{"compound": "chalcopyrite copper gallium selenide", "system": "(110)-oriented surface, 13.8 Å thin film", "method": "DFT-PBE", "calculated minimum direct energy gap [eV]": 0.888, "experiment": "bulk CuGaSe2 (chalcopyrite, I-42d): band gap 1.68 eV"}
{"compound": "lead(II) telluride", "system": "(010) film, thickness ≈ 8 Å", "method": "DFT (LDA)", "calculated minimum direct energy gap [eV]": 0.536}
{"compound": "lithium metasilicate", "space_group": "Cmc21", "system": "(110)-oriented surface, 9.3 Å thin film", "method": "HSE06@PBE", "calculated minimum direct energy gap [eV]": 5.863}
{"compound": "BeZn2S2Te", "space_group": "Imm2", "system": "(010)-oriented surface, 7.8 Å thin film", "method": "HSE06@PBE", "calculated minimum direct energy gap [eV]": 2.478}
{"compound": "rutile ZnF2", "space_group": "P42/mnm", "system": "(110) surface, 6.7 Å film", "method": "WC", "calculated minimum direct energy gap [eV]": 3.763, "experiment": "bulk ZnF2 (P42/mnm): band gap 7.0 eV"}
{"compound": "Al6C3SeS2", "space_group": "P31m", "system": "(10-10)-oriented surface, 5.2 Å thin film", "method": "HSEsol", "calculated minimum direct energy gap [eV]": 1.559}
{"compound": "WSTe", "space_group": "R3m", "system": "sheet, 1 layer", "method": "hybrid DFT (HSE06)", "calculated minimum direct energy gap [eV]": 2.248}
{"compound": "arsenopyrite iron sulfarsenide", "system": "(010)-oriented surface, 11.2 Å thin film", "method": "DFT (r2SCAN)", "remark": "doubtful", "calculated minimum direct energy gap [eV]": 0.519, "experiment": "bulk FeAsS (P21/c): band gap 0.78 eV"}
{"compound": "ordered Ge0.125Si0.875", "space_group": "Cmm2", "system": "(010)-oriented surface, H-terminated 9.5 Å slab", "method": "HSE06@PBE", "calculated minimum direct energy gap [eV]": 1.648}
{"compound": "tetragonal scheelite BVO", "space_group": "I41/a", "method": "LDA+U", "calculated minimum direct energy gap [eV]": 2.312}
{"compound": "MgCd4S4Te", "space_group": "I-4m2", "system": "(100)-oriented surface, 8.6 Å thin film", "method": "LAK", "calculated minimum direct energy gap [eV]": 1.550}
{"compound": "pyrite-type zinc diselenide", "system": "(110)-oriented surface, 4.4 Å thin film", "method": "DFT-PBE", "calculated minimum direct energy gap [eV]": 1.220}
{"compound": "gamma-TeO2", "space_group": "P212121", "system": "(010) surface, 5.1 Å film", "method": "HSE03", "calculated minimum direct energy gap [eV]": 4.092, "experiment": "bulk TeO2 (alpha-TeO2 (paratellurite), P41212): smallest direct gap 3.79 eV (powder, diffuse reflectance spectroscopy)"}
{"compound": "ordered Sc0.5Al0.5N", "space_group": "P-6m2", "method": "hybrid DFT (HSE06)", "calculated minimum direct energy gap [eV]": 3.100}
{"compound": "tetragonal SiS2", "space_group": "I-42d", "system": "(110) surface, 13.3 Å film", "method": "PBE0@PBE", "calculated minimum direct energy gap [eV]": 4.336}
{"compound": "PbSe", "space_group": "Cmcm", "system": "sheet, 1 layer", "method": "DFT (LDA)", "calculated minimum direct energy gap [eV]": 1.133, "experiment": "bulk PbSe (rocksalt, Fm-3m): smallest direct gap 0.29 eV (300 K)"}